| compound | space group | system | expt. | theory | remark | result |
|---|---|---|---|---|---|---|
| LiSrCrF6 | P312 | neutral H interstitial, 27-atom cell | - | LAK | - | theoretical width of the largest electronic gap close to E_F 1.242 eV; theoretical E_gap (HOMO-LUMO) 1.171 eV |
| InGa4Al3P8 | Pm | Ge substituting for Ga (site 3 of 3), 1 in 8 | - | HSE | - | theoretical width of the largest electronic gap close to E_F 1.718 eV; theoretical E_gap (HOMO-LUMO) 0.000 eV |
| Ca5MnSe6 | C2/m | Br substituting for Se (site 2 of 2), 1 in 18 | - | r2SCAN0 | doubtful: the k-mesh, or the interpolation on it, may be too coarse | theoretical width of the largest electronic gap close to E_F 3.190 eV |
| ordered SnS0.5Se1.5 | P1 | As replacing Se (site 5 of 6), site fraction 1/12 | - | HSE06+D3(BJ) | doubtful | theoretical width of the largest electronic gap close to E_F 0.667 eV |
| Ag2TlAlS4 | I-4 | Zn replacing Ag (site 1 of 2), site fraction 1/8 | - | GGA-PBEsol | - | theoretical width of the largest electronic gap close to E_F 1.327 eV; theoretical E_gap (HOMO-LUMO) 0.000 eV |
| NaZr2TiF11 | C2/m | Cl replacing F (site 1 of 5), site fraction 1/22 | - | HISS | - | theoretical width of the largest electronic gap close to E_F 4.116 eV; theoretical E_gap (HOMO-LUMO) 2.748 eV; total spin magnetic moment of the cell 4 μ_B; largest local spin magnetic moment μ_spin 1.551 μ_B |
| CuBC4N4 | P-43m | Ga substituting for N, 1 in 16 | - | HSE | - | theoretical width of the largest electronic gap close to E_F 2.725 eV; theoretical E_gap (HOMO-LUMO) 2.725 eV; total spin magnetic moment of the cell 2 μ_B; largest local spin magnetic moment μ_spin 0.785 μ_B |
| TlMnSbI6 | P312 | neutral I vacancy, supercell of 27 atoms | - | SCAN0 | doubtful | theoretical width of the largest electronic gap close to E_F 1.760 eV; theoretical E_gap (HOMO-LUMO) 1.760 eV; total spin magnetic moment of the cell 16 μ_B |
| thortveitite-type Y2Si2O7 | - | Ge replacing O (site 3 of 3), x_Ge = 14.3% | - | HSE | - | theoretical width of the largest electronic gap close to E_F 2.154 eV; theoretical E_gap (HOMO-LUMO) 2.154 eV |
| ZrSiO4 | I41/amd | - | band gap 7.1 eV (estimate from synchrotron-excited luminescence spectra) | LDA | - | theoretical width of the largest electronic gap close to E_F 4.574 eV; theoretical E_gap (HOMO-LUMO) 4.574 eV |
| Fr3OI | P63/mmc | N replacing O, site fraction 1/6 | - | r2SCAN0 | - | theoretical width of the largest electronic gap close to E_F 2.083 eV; theoretical E_gap (HOMO-LUMO) 2.083 eV; total spin magnetic moment of the cell 1 μ_B; largest local spin magnetic moment μ_spin 0.621 μ_B |
| MoSSe | P3m1 | - | MoSSe (Janus 1H monolayer, P3m1): optical gap 1.75 eV (monolayer, 77 K, photoluminescence) | HSE06+D3(BJ) | - | theoretical width of the largest electronic gap close to E_F 0.964 eV; theoretical E_gap (HOMO-LUMO) 0.964 eV |
| Pd2GeO6 | - | sheet | - | HISS | - | theoretical width of the largest electronic gap close to E_F 4.209 eV; theoretical E_gap (HOMO-LUMO) 4.209 eV |
| Cd2ZnSSe2 | P3m1 | neutral antisite Cd on the Zn sublattice (next to 1 S and 3 Se), supercell of 36 atoms | - | HSE | - | theoretical width of the largest electronic gap close to E_F 1.625 eV; theoretical E_gap (HOMO-LUMO) 1.625 eV |
| CaZnAsCl | - | Se substituting for Cl in a sheet, 1 in 8 | - | HSE | - | theoretical width of the largest electronic gap close to E_F 1.637 eV; theoretical E_gap (HOMO-LUMO) 0.000 eV |
| La2YLuO6 | P21/c | Mg replacing Lu, site fraction 1/4 | - | r²SCAN | - | theoretical width of the largest electronic gap close to E_F 4.857 eV; theoretical E_gap (HOMO-LUMO) 0.000 eV |
| SrScCuTe3 | Cmcm | neutral Cu vacancy, supercell of 36 atoms | - | HSE | - | theoretical width of the largest electronic gap close to E_F 0.979 eV; theoretical E_gap (HOMO-LUMO) 0.000 eV |
| CuH6N2Br | C2/c | - | - | LDA | - | theoretical width of the largest electronic gap close to E_F 2.238 eV; theoretical E_gap (HOMO-LUMO) 2.238 eV |
| In5Al3As2Sb6 | Pm | Te substituting for Sb (site 1 of 6), 1 in 12 | - | HSE | - | theoretical width of the largest electronic gap close to E_F 0.533 eV; theoretical E_gap (HOMO-LUMO) 0.000 eV |
| BaZnO2 | Cmcm | neutral O vacancy (site 2 of 2), supercell of 32 atoms | - | HISS | - | theoretical width of the largest electronic gap close to E_F 3.056 eV; theoretical E_gap (HOMO-LUMO) 3.056 eV |
| BaMnZnSe3 | Cmcm | - | - | HSE | not the ground state | theoretical width of the largest electronic gap close to E_F 2.040 eV; theoretical E_gap (HOMO-LUMO) 2.040 eV; largest local spin magnetic moment μ_spin 4.663 μ_B |
| Si | P2221 | substitutional As (site 7 of 7), site fraction 1/36 | undoped Si (cubic, Fd-3m): band gap 1.11 eV | HSE | - | theoretical width of the largest electronic gap close to E_F 1.403 eV; theoretical E_gap (HOMO-LUMO) 0.000 eV |
| SrZrP2O8 | P-1 | Y substituting for Zr, 1 in 4 | - | r2SCAN+rVV10 | - | theoretical width of the largest electronic gap close to E_F 4.570 eV; theoretical E_gap (HOMO-LUMO) 0.110 eV |
| KRhSe2 | R3m | - | - | PBEsol+SOC | - | theoretical width of the largest electronic gap close to E_F 0.633 eV; theoretical E_gap (HOMO-LUMO) 0.633 eV |